monoclinic Fe$_3$Ni$_4$ [C2/m, No. 12], (100) biaxial strain, ε = -3% / PET-OMat-S (machine-learned potential) / cell volume per atom 10 Å³/atom
HfSiO4 [P-4m2] / PET-OMAD-S (machine-learned potential) / cell volume per atom 10 Å³/atom; vs measured: HfSiO4 (I41/amd): volume 10.73 Å³/atom (diffraction)